r2SCAN+U run on Mn3O2F2 (P-4m2) finished: volume = 13 Å^3/atom
r2SCANh run on LiSrSb (Pnma) finished: volume = 27 Å^3/atom [measured: volume = 27.29 Å³/atom (diffraction)]
r²SCAN run on CsRbTaSbO6 (C2/m) finished: volume = 17 Å^3/atom
r²SCAN run on Y2NbSiN5 (Ima2) finished: volume = 13 Å^3/atom